compound	space group	theory	remark	E_f [eV atom⁻¹]	experiment
intermetallic Ta3NbMo2	P4/mmm	MS-PBEl	-	-0.13	-
intermetallic VRuPtAu	Pmmm	RPA@PBEsol	doubtful: it includes the strain energy of another functional's geometry	-0.14	-
Zn5S4Te	I-4	AM05	-	-0.66	-
BaCaAgAuBi2	C2/m	DFT-HSE06	doubtful: it includes the strain energy of another functional's geometry	-0.76	-
Li2CdZnAs2 (lithium cadmium zinc arsenide)	R3m	rVV10	-	-0.47	-
Ba2OsH6 (barium osmium hydride)	Fm-3m	DFT-HSE06	-	-0.64	-
Mg3Zn2Se5 (magnesium zinc selenide)	R-3m	DFT-r2SCAN	-	-1.07	-
ZnBAlS4	I-4	DFT-PBEsol	-	-0.78	-
MgHf2C (magnesium hafnium carbide)	R3m	optB86b-vdW	doubtful: it includes the strain energy of another functional's geometry	-0.51	-
Al3Co4Si4 (aluminum cobalt silicide)	I-43m	MS-B86bl	-	-0.10	-
MgCu2SbS4	I-42m	PET-OMat-S (machine-learned potential)	-	-0.46	-
CsBr3 (cesium bromide)	P-1	DFT-r2SCAN	-	-1.20	CsBr3 (Pnma): formation enthalpy = -432.6 kJ/mol (298.15 K, National Bureau of Standards evaluation of measurements)
Ba4Mg4CuAg3	I4mm	PET-MAD-S 1.6 (machine-learned potential)	-	-0.18	-
SrAgZn2In	Imm2	DFT (LDA)	doubtful: it includes the strain energy of another functional's geometry	-0.24	-
KMgZnBO3Cl2	R3	SevenNet-l3i5+D3(BJ) (machine-learned potential)	-	-2.16	-
intermetallic ZnZr2Ti	P4/mmm	DFT-HSE06	doubtful: it includes the strain energy of another functional's geometry	-0.09	-
Bi4Se4Br3Cl	Cm	PBEsol+D3(BJ)	doubtful: it includes the strain energy of another functional's geometry	-0.65	-
HfSiC2	R3m	DFT-r2SCAN	-	-0.17	-
Al4N3P	Cm	DFT-PBEsol	-	-1.01	-
CsRb3O4 (cesium rubidium oxide)	C2	MACE-MPA-0 (machine-learned potential)	-	-1.11	-
intermetallic Fe2RuCo3Ga6	C2/m	DFT-PBEsol	-	-0.27	-
Hf4GaSi (hafnium gallium silicide)	I422	MACE-MPA-0 (machine-learned potential)	-	-0.58	-
InGa3Te3S	P3m1	SCAN+rVV10	-	-0.42	-
intermetallic IrPdCuAl	F-43m	LAK	doubtful: it includes the strain energy of another functional's geometry	-0.49	-
intermetallic Ti3TaMoAl	I4/mmm	PET-MAD-S 1.6 (machine-learned potential)	-	-0.15	-
RbScS2 (rubidium scandium sulfide)	P6_3/mmc	DFT-r2SCAN	-	-2.01	-
Cs3Ag2Cl2Br3	I4/mmm	DFT-r2SCAN	-	-1.55	-
CrMoIr8	P4/m	r2SCAN+rVV10	-	-0.16	-
intermetallic VPd	P4/mmm	revTPSS	-	-0.21	-
intermetallic RhPt2Sn	P4/mmm	optB88-vdW	-	-0.35	-
Au2In2BiSb (gold indium bismuth antimonide)	R3m	DFT-PBEsol	-	-0.10	-
Cs2SrPbCl6 (cesium strontium lead chloride)	Fm-3m	DFT-PBEsol	-	-1.93	-